Simulation summary

When GeSb₂Se₄ [No. 119] (pressurized to 1.5 GPa) is calculated with PW91, the computed E_gap is 0.00 eV.

When rutile SnO2 [P42/mnm] (at 8 GPa) is calculated with HSE06@PBE, the computed E_gap is 2.99 eV. In experiments on SnO2 (tetragonal, P42/mnm) at ambient pressure, the band gap is 3.6 eV.

We ran DFT-PBEsol on TiSiC₂ [No. 156] (+1.5% biaxial strain parallel to (0001)) and found that its computed E_gap is 1.10 eV.

When V₆GaSn [No. 200] (ferromagnetic configuration) is calculated with DFT-PBE, the computed E_gap is 0.00 eV.

When Lu₂ZnS₄ [No. 227] (at the lattice parameters of Lu₂CdS₄) is calculated with HSE06@PBE, the computed E_gap is 1.79 eV. In the lab, unstrained Lu2ZnS4 (olivine type, Pnma) shows a band gap of 3.7 eV.

When SiGe₂N₄ [No. 11] ([001], [010] shear strain component = +4.5%) is calculated with HSE06@PBE, the computed E_gap is 4.08 eV.

We ran HSE06@PBE on SnMoS₄ [No. 187] (pressurized to 0.5 GPa) and found that its computed E_gap is 0.42 eV.

We ran HSE06@PBE on Cd₃TeS₂ [No. 36] (under uniaxial strain of +1.2% in the [100] direction) and found that its computed E_gap is 1.73 eV.

When LaAgOS (lanthanum silver oxysulfide) [No. 156] (pressurized to 1 GPa) is calculated with hybrid DFT (HSE06), the computed E_gap is 1.07 eV.

When ordered W₀.₅Mo₀.₅S₂ [No. 187] is calculated with GW (G₀W₀@PBE), the computed E_gap is 1.26 eV. Experiment gives W0.5Mo0.5S2 (alloy, P63/mmc) a band gap of 1.4 eV (photoluminescence at ambient conditions).

We ran DFT (LDA) on Ta2HfN3 [P-6] and found that its computed E_gap is 0.00 eV.

When magnesite (MgCO3) [R-3c] is calculated with GLLB-SC, the computed E_gap is 8.51 eV.